{"formula": "Na₂Hf₂O₅ (sodium hafnium oxide)", "sg": "C2/m", "case": "uniaxial strain ε = -0.75% along [100]", "xc": "HSE06", "calculated lowest direct bandgap [eV]": 5.029}
{"formula": "CdZnTe2", "sg": "R3m", "xc": "GW (G0W0 from HSE06)", "calculated lowest direct bandgap [eV]": 2.031}
{"formula": "h-boron nitride", "case": "uniaxial strain ε = +3.6% along [11̄00]", "expt.": "BN (hexagonal (layered), P63/mmc): smallest direct gap 6.42 eV (film, 300 K, photocurrent excitation spectroscopy)", "xc": "rev-vdW-DF2", "calculated lowest direct bandgap [eV]": 4.398}
{"formula": "LiYSeTe", "sg": "R3m", "xc": "HSE06", "calculated lowest direct bandgap [eV]": 3.001}
{"formula": "ordered Si₀.₅Ge₀.₅", "sg": "P4₃22", "case": "uniaxial strain ε = +1.2% along [001]", "xc": "HSEsol", "calculated lowest direct bandgap [eV]": 0.943}
{"formula": "BaSrAg2S2Se", "sg": "Cm", "case": "at 3 GPa", "xc": "HSE06", "calculated lowest direct bandgap [eV]": 2.012}
{"formula": "MgCd₂BiClI₂", "sg": "Pm", "xc": "DD-r2SCANH", "calculated lowest direct bandgap [eV]": 1.174}
{"formula": "ordered Cd₀.₇₅Zn₀.₂₅Se₀.₇₅Te₀.₂₅", "sg": "Pm", "case": "-2.4% (010) biaxial strain", "xc": "LC-ωPBE", "calculated lowest direct bandgap [eV]": 6.231}